Simulation summary

| crystal | space group | case | functional | remark | result | observed |
|---|---|---|---|---|---|---|
| HfS2 | P-6m2 | - | GW (G0W0 from r2SCAN) | doubtful | RI at 589 nm 3.158; extinction coefficient at 589 nm 0.297 | HfS2 (P-3m1): refractive index = 2.49 |
| MgZrPd2 | P63/mmc | - | DFT-PBEsol | - | DOS near EF (about ±0.2 eV) 0.648 states/eV per atom; GH 41.28 GPa; VRH Young's modulus 112.2 GPa; energy relative to the Fm-3m phase 43.67 meV atom⁻¹; isotropic Poisson ratio (VRH) 0.358; longitudinal wave velocity of the polycrystalline aggregate 4.902 km s⁻¹ | - |
| Ga4B3As7 | R3m | +2% biaxial strain in the (0001) plane | DFT-HSE06 | - | V/N 19.4 Å^3/atom | - |
| NaSbO2 | C2/c | - | B1WC | - | calculated bandgap energy 2.23 eV | - |
| stannite Cu2CdSiTe4 | I-42m | -4.5% biaxial strain in the (100) plane | DFT (LDA) | - | total energy per atom referenced to zero strain 23.65 meV atom⁻¹; average in-plane stress (tensile positive) -3.172 GPa | - |
| MnPtAu2 | P4/mmm | - | PBEsol+DMFT | not the ground state | calculated bandgap energy 0.00 eV | - |
| PbTi2SnO6 | Fm-3m | - | SevenNet-l3i5 (machine-learned potential) | - | GH 85.02 GPa; VRH Young's modulus 219.4 GPa; c11 291.2 GPa; c12 115.9 GPa; c44 83.30 GPa; isotropic Poisson ratio (VRH) 0.290 | - |
| Ti3VTe6 | R-3 | - | r2SCAN+rVV10 | - | calculated bandgap energy 0.00 eV | - |
| CIN | R3m | - | DFT (LDA) | - | V/N 23.6 Å^3/atom | - |
| CoRh3Cu4Al8 | Imm2 | +1.5% biaxial strain in the (001) plane, other dimensions held | DFT-r2SCAN | - | mean nearest-neighbour distance 2.533 angstrom; smallest first-neighbour distance of copper 2.532 angstrom; largest Cu–ligand distance in the first coordination shell 2.925 angstrom | - |
| Fe3Sn | P63/mmc | - | BLYP | - | total magnetic moment per atom 1.61 μB/atom | saturation moment per atom = 1.7 μB (single crystal, 2 K, SQUID magnetometry) |
| Ta2Cu3 | P4/nmm | - | DFT-HSE06 | doubtful: it includes the strain energy of another functional's geometry | heat of formation 0.15 eV/atom | - |
| C5H8Te3 | C2/c | at 2 GPa | rVV10 | - | electron effective mass m* 0.55 mₑ | - |
| Al2O3 | Pbca | - | DFT-HSE06 | - | calculated bandgap energy 7.67 eV | Al2O3 (hR10, R-3c): band gap = 8.7 eV (ceramic, >99% purity) |
| Fe | Fm-3m | +3.6% shear strain between [001] and [110] | DFT (LDA) | - | total magnetic moment per atom 0.00 μB/atom | unstrained Fe (α, bcc, Im-3m): saturation moment per atom = 2.216 μB |
| CuMnO2 | P-1 | +1% biaxial strain in the (001) plane | DFT-r2SCAN | - | V/N 11.6 Å^3/atom | unstrained CuMnO2 (C2/m): volume = 11.38 Å³/atom (diffraction) |
| PdCo2PtSn2 | P3m1 | - | PBEsol+DMFT | - | largest screened d-shell local moment in the paramagnetic phase 0.934 Bohr magnetons; maximum short-time (τ = 0) d-shell moment 1.607 Bohr magnetons; quasiparticle mass enhancement 1/Z 2.350 | - |
| Zr4TaGe3 | I4/mcm | - | DFT-r2SCAN | - | heat of formation -0.79 eV/atom | - |
| C18H10Cl2 | P-1 | at 6 GPa | DD-PBE0 | - | calculated minimum direct band gap 1.857 eV | - |
| KMnVF6 | P312 | - | HLE16 | - | largest local magnetic moment (spin contribution) 4.734 Bohr magnetons | - |
| AgTaO3 | C2/m | at 3 GPa | DFT-r2SCAN | doubtful | mh* (harmonic average over directions) 1.349 mₑ | - |
| ordered Cd0.25Mg0.75Se | I-42m | - | DFT-r2SCAN | - | V/N 26.8 Å^3/atom | - |
| Sb2O3 | P63mc | - | MS-B86bl | - | electron effective mass m* 0.43 mₑ | - |
| Sc2Pt2Al | Immm | - | vdW-DF-cx | - | DOS near EF (about ±0.2 eV) 0.659 states/eV per atom | - |
| Ru2Ir2Co | R3m | - | DFT-r2SCAN | - | DOS near EF (about ±0.2 eV) 1.004 states/eV per atom; degree of spin polarisation around EF -15.05 %; largest local magnetic moment (spin contribution) 1.933 Bohr magnetons | - |
| YV2O6 | P-31m | - | DFT-r2SCAN | - | heat of formation -3.00 eV/atom | - |
| Pb5Se6 | R-3m | - | r2SCAN+rVV10 | - | D_calc 8.026 g/cm3; mean nearest-neighbour distance 2.966 angstrom; a 4.298 angstrom; c-axis length 58.59 angstrom; mean Pb-site bond distance (CN = 6) 3.033 angstrom | - |
| FeCo2Ga | Fm-3m | - | vdW-DF2 | doubtful: it includes the strain energy of another functional's geometry | heat of formation -0.01 eV/atom | formation enthalpy = -103.2 kJ/mol (powder, 298 K, high-temperature direct synthesis calorimetry) |
| Ni2AgAuSe8 | C2/m | - | PBEsol+DMFT | - | calculated bandgap energy 0.00 eV | - |
| Mo2S3 | P21/m | - | DFT-PBEsol | - | V/N 15.9 Å^3/atom | volume = 16.48 Å³/atom (diffraction) |
| Au8Ag3 | C2/m | -3% biaxial strain in the (001) plane | PET-MAD-S 1.6 (machine-learned potential) | - | total energy per atom referenced to zero strain 9.831 meV atom⁻¹; average in-plane stress (tensile positive) -3.031 GPa | - |
| ErP | P63/mmc | - | PET-OMat-S (machine-learned potential) | without LO-TO splitting | highest phonon wavenumber at q = 0 (without LO–TO splitting) 314 cm⁻¹ | - |